Computed values

Zn2Ag2AlAs (P4mm) by PET-OMAD-S (machine-learned potential) => formation energy 0.09 eV per atom
SrPbO3 (Pm-3m) by DFT (PBE) => formation energy -1.60 eV per atom; vs measured: SrPbO3 (Pnma): formation enthalpy = -949.4 kJ/mol (powder, 298.15 K, isoperibol solution calorimetry in 6M HCl)
Pb4CdSnTe6 (P-3m1) by MACE-MPA-0 (machine-learned potential) => formation energy -0.39 eV per atom
Sc4InN5 (C2/m) by DFT (PBE) => formation energy -1.44 eV per atom
Mg2SbCl (R3m) by DFT (PBEsol) => formation energy -0.66 eV per atom
In3GaP4 (P3m1) by DFT (PBE) (remark: doubtful: it includes the strain energy of another functional's geometry) => formation energy -0.26 eV per atom
HoOs2Pb2 (I4/mmm) by DFT (PBEsol) => formation energy 0.63 eV per atom
HgZnSSe (R3m) by DFT (PBEsol) => formation energy -0.43 eV per atom